First-principles data

## trigonal BaLuP2O8 in P-3m1, ε_biax = -1% in the (0001) plane
DFT-r2SCAN results
lattice constant a: 5.303 Å
c-axis length: 7.635 Å
crystallographic density Dx: 4.485 g/cm^3
mean distance to the closest neighbouring atom: 1.696 Å
shortest Lu–neighbor distance in the first coordination shell: 2.168 Å
maximum distance from Lu to its first-shell neighbors: 2.168 Å

## hexagonal Mg4Pd2GaAl in P-6m2
DFT-PBEsol results
density of electronic states g(E) within roughly 0.2 eV on either side of the Fermi level: 0.323 states/eV per atom

## monoclinic Mg5MnS6 in C2/m
optB88-vdW results
maximum atom-resolved spin moment: 4.284 Bohr magnetons

## TaNbGe in P-62m
PBEsol+DMFT results
maximum PM-phase persistent d-shell moment: 0.194 Bohr magnetons
maximum instantaneous local moment of a d shell: 1.730 Bohr magnetons
quasi-particle mass in units of the bare band mass: 1.096

## HgAlGaSe2Te2 in C2
evGW0@r2SCAN results
computed band gap Eg: 2.14 eV

## monoclinic V4Pd4AgAu3 in C2
DFT-r2SCAN results
magnetic moment per atom: 0.56 μB/atom

## tetragonal CdCuZn2Se4 in I-42m, lattice fixed to that of MgCuZn2Se4
DFT-PBEsol results
density of electronic states g(E) within roughly 0.2 eV on either side of the Fermi level: 0.543 states/eV per atom

## NbMoSe4 in P-3m1, +0.75% uniaxial strain along [11-20]
r2SCAN+D3(BJ) results
average lateral strain: -0.171 %

## orthorhombic TlPbI3 in Pnma
DFT-r2SCAN results
average volume per atom: 41.8 Å^3/atom
observed: TlPbI3 (Cmcm): volume = 40.81 Å³/atom (diffraction)

## tetragonal LiGaGeO4 in I-4
MACE-MPA-0 (machine-learned potential) results
average volume per atom: 13.2 Å^3/atom
observed: LiGaGeO4 (R-3): volume = 12.41 Å³/atom (diffraction)

## chalcopyrite MgSiP2 in I-42d
DFT-HSE06 results
lattice constant a: 5.711 Å
c-axis length: 10.17 Å
crystallographic density Dx: 2.290 g/cm^3
mean distance to the closest neighbouring atom: 2.320 Å
shortest P–neighbor distance in the first coordination shell: 2.247 Å
maximum distance from P to its first-shell neighbors: 2.247 Å
observed: a = 5.718 Å (chalcopyrite, 298 K), density = 2.3 g/cm³ (chalcopyrite, 298 K, X-ray)

## AuCu3-type LuGa3, lattice fixed to that of UGa3
DFT-HSE06 results
density of electronic states g(E) within roughly 0.4 eV on either side of the Fermi level: 0.384 states/eV per atom

## orthorhombic C3H3BrO2 in Cmc21
rVV10 results
electron band mass: 3.25 mₑ

## orthorhombic IrPt3Cu2Al3 in Pmm2
DFT-PBEsol results
formation energy from the elements: -0.18 eV per atom

## trigonal Sn2TiS2Se4 in P-3m1
rev-vdW-DF2 results
average volume per atom: 23.9 Å^3/atom

## triclinic AlGaV2O8 in P-1
DFT-r2SCAN results
remark: doubtful
mh* (harmonic average over directions): 2.300 mₑ

## tetragonal Zn5In2S8 in I-4m2, uniaxially strained by +1.6% along [110]
DFT-r2SCAN results
mh* (harmonic average over directions): 0.556 mₑ

## trigonal Sc2CF2 in P-3m1
vdW-DF-cx results
elastic stiffness constant C33: 31.87 GPa
elastic stiffness constant C44: 42.53 GPa
isotropic Poisson ratio (VRH): 0.174
polycrystalline longitudinal sound velocity: 5.915 km s⁻¹
vt (polycrystal): 3.715 km s⁻¹
Debye temperature (elastic): 522.3 K

## Pb3BeS2Se2 in R3m
DFT-PBEsol results
average volume per atom: 23.7 Å^3/atom

## cubic CuIrCoSn in F-43m
SevenNet-0 (machine-learned potential) results
formation energy from the elements: 0.02 eV per atom

## tetragonal Pd9AuSn2 in P4/mmm
DFT-PBEsol results
formation energy from the elements: -0.36 eV per atom

## MgTi4Ag2Zn in R-3m
DFT-r2SCAN results
formation energy from the elements: 0.06 eV per atom

## orthorhombic SnGeSi8 in Imm2
PET-MAD-S 1.6 (machine-learned potential) results
formation energy from the elements: 0.06 eV per atom

## orthorhombic LiSb3O4Br2 in Amm2, ε_biax = +2% in the (100) plane
DFT-HSE06 results
average volume per atom: 18.3 Å^3/atom

## orthorhombic VC in Cmcm, lattice fixed to that of VB
AM05 results
density of electronic states g(E) within roughly 0.2 eV on either side of the Fermi level: 0.759 states/eV per atom
average electron speed at the Fermi level: 3.698 10⁵ m/s

## cubic BiTe in Fm-3m
DFT-r2SCAN results
density of electronic states g(E) within roughly 0.2 eV on either side of the Fermi level: 0.774 states/eV per atom
elastic stiffness constant C11: 111.5 GPa
elastic stiffness constant C12: 21.75 GPa
elastic stiffness constant C44: 0.23 GPa

## monoclinic CH7N7O4 in Pc, (001) biaxial strain, ε∥ = +3.6%, ε⊥ = 0
r2SCAN+D3(BJ) results
remark: doubtful
mh* (harmonic average over directions): 5.859 mₑ

## rhombohedral Ga3Al4P6As in R3m, ε_biax = +1.2% in the (0001) plane
DFT-HSE06 results
(0001) out-of-plane strain: -0.385 %

## SrCaNI in P-6m2
DFT-HSE06 results
bulk modulus: 49 GPa

## rhombohedral Pb5Hf3Ti2O15 in R3m, at 15 GPa
DFT-HSE06 results
computed band gap Eg: 3.75 eV

## monoclinic CaSi2O5
DFT-HSE06 results
lattice constant a: 6.372 Å
b-axis length: 8.391 Å
c-axis length: 6.576 Å
crystallographic density Dx: 3.634 g/cm^3
mean distance to the closest neighbouring atom: 1.730 Å
conventional unit cell angle β: 113.6 degrees
observed: a = 6.342 Å (single crystal, single-crystal X-ray diffraction at room pressure, on the paper's own axes)

## hexagonal PtTi2Se2Te4 in P-6m2
DFT-HSE06 results
density of electronic states g(E) within roughly 0.2 eV on either side of the Fermi level: 0.224 states/eV per atom